Computed values

DFT-LDA run on tetragonal ZrIr (P4/mmm) finished: volume per atom = 16.9 A^3/atom [lab value: ZrIr (Pm-3m): volume = 18.26 Å³/atom (diffraction)]
DFT-LDA run on triclinic C20H10N2 (P-1) finished: volume per atom = 9.1 A^3/atom [lab value: volume = 10.24 Å³/atom (100 K, diffraction)]
LAK run on cubic calcium hydride (CaH2) (Fm-3m), (001) biaxial strain, ε = -1% finished: total energy per atom referenced to zero strain = 0.686 meV atom⁻¹, avg. in-plane stress (+ = tension) = -1.088 GPa
MVS run on tetragonal Co6SiSb (P4/mmm), -2.25% uniaxial strain parallel to [001] finished: DOS near EF (about ±0.2 eV) = 1.359 states/eV per atom, spin polarisation in the vicinity of the Fermi level = -64.35 %, max. atomic spin moment ms = 1.719 Bohr magnetons
HSE06 hybrid DFT run on PdCuSn6 (R-3) finished: DOS near EF (about ±0.2 eV) = 0.354 states/eV per atom
DFT (PBEsol) run on orthorhombic TaWCo6 (Pmm2), (001) biaxial strain, ε = +1% finished: volume per atom = 11.6 A^3/atom
PET-MAD-S 1.6 (machine-learned potential) run on Ba6MoWO12 (R-3) finished: volume per atom = 18.4 A^3/atom
DFT-LDA run on monoclinic Sb3AsSeS2 (Cm) finished: calculated electronic band gap = 0.00 eV
r2SCAN meta-GGA run on ScCo2Ga4 (R-3m) finished: DOS near EF (about ±0.2 eV) = 0.537 states/eV per atom, polycrystalline shear modulus in the Voigt-Reuss-Hill approximation = 52.17 GPa, Young's modulus (Voigt–Reuss–Hill average) = 138.1 GPa, C11 = 224.2 GPa, C12 = 110.9 GPa, C13 = 79.22 GPa
PET-OMAD-S+D3(BJ) (machine-learned potential) run on Rh8Al5Ga3 (R3) finished: θD from elastic constants = 386.4 K
DFT (PBEsol) run on ScBiO4 (Cmmm) (remark: doubtful: the gap is so narrow that the bands may be inverted) finished: hole effective mass mh* harmonically averaged over directions = 1.598 m₀
sX-LDA run on monoclinic CuAsO4 (C2/m) finished: calculated electronic band gap = 2.26 eV
r2SCAN meta-GGA run on monoclinic Pb2LaNbO6 (C2/m) finished: enthalpy of formation = -2.50 eV atom⁻¹
r2SCAN meta-GGA run on tetragonal Ba2CoPtN (P4/mmm) finished: net spin moment = 0.00 μB/atom
GLLB-SC run on orthorhombic iodine finished: calculated electronic band gap = 1.74 eV [lab value: band gap = 1.3 eV]
DFT (PBEsol) run on monoclinic Pd2PSb2Cl (P21) finished: enthalpy of formation = -0.38 eV atom⁻¹
rev-vdW-DF2 run on hexagonal BaPb5 (P6/mmm) finished: calculated electronic band gap = 0.00 eV
rev-vdW-DF2 run on RuBi4Br2 (I4/m), +1% biaxial strain in the (110) plane (remark: doubtful: the cells may differ in a second way, such as a distortion that only some of them made, so their differences needn't come from the stated change) finished: electron band mass = 0.52 m₀
r2SCAN meta-GGA run on monoclinic Pd5Sn (C2/m) finished: mass per unit volume = 11.50 g/cm^3, mean NN distance = 2.790 Å, lattice constant a = 4.852 Å, lattice parameter b = 8.494 Å, c = 4.813 Å, conventional-cell β = 108.6 deg
SevenNet-l3i5 (machine-learned potential) run on monoclinic K2PbZn2S4 (C2/m) finished: enthalpy of formation = -0.90 eV atom⁻¹
PET-OMAD-S (machine-learned potential) run on CuAu-type copper indium sulfide, (001) biaxial strain, ε = -1.6% finished: volume per atom = 20.6 A^3/atom [lab value: unstrained CuInS2 (I-42d): volume = 21.20 Å³/atom (diffraction)]
DFT-LDA run on orthorhombic TiPtSi2 (Pmmm), -3% strain along the [010] axis, no transverse cell relaxation finished: DOS near EF (about ±0.2 eV) = 0.539 states/eV per atom, average Fermi velocity = 4.765 10⁵ m/s
AM05 run on monoclinic Ru3Ni2Al5 (P2/m), (001) biaxial strain, ε∥ = +1.5%, ε⊥ = 0 finished: DOS near EF (about ±0.2 eV) = 0.254 states/eV per atom
TM run on TaW2N3 (R32), on the lattice of TaV2N3 finished: DOS near EF (about ±0.2 eV) = 0.395 states/eV per atom
DFT (PBEsol) run on rhombohedral Fe7V6 (R-3m) (remark: doubtful) finished: enthalpy of formation = -0.16 eV atom⁻¹
WC run on rhombohedral Ni4Ga3Ge (R3) finished: calculated electronic band gap = 0.00 eV
PBEsol+DMFT run on Fe6InSn (P4/mmm) finished: maximum long-time d-shell magnetic moment in the paramagnetic phase = 2.429 Bohr magnetons, largest instantaneous d-shell magnetic moment = 2.673 Bohr magnetons
r2SCAN meta-GGA run on tetragonal In4SbSe3 (I4/mmm), (001) biaxial strain, ε∥ = +1%, ε⊥ = 0 finished: mean NN distance = 2.930 Å, smallest first-neighbour distance of selenium = 2.892 Å, largest Se–ligand distance in the first coordination shell = 2.993 Å
HSE06 hybrid DFT run on orthorhombic InB3N4 (Amm2), (010) biaxial strain, ε = +1.5% (remark: doubtful: two programs disagree under PBEsol) finished: electron band mass = 0.79 m₀
DFT-LDA run on C6H6N2O2S (P-1) (remark: doubtful) finished: hole effective mass mh* harmonically averaged over directions = 6.975 m₀
DFT (PBEsol) run on cubic LiTiIrSn (F-43m) finished: lowest zone-center optical phonon frequency (negative if imaginary) = 172.5 cm-1, mean clamped-ion dielectric constant = 19.56, orientationally averaged refractive index in the long-wavelength limit = 4.422, birefringence (ne − no) = 0.000
HSE06 hybrid DFT run on rhombohedral YAgSe2 (R-3m) finished: calculated electronic band gap = 2.52 eV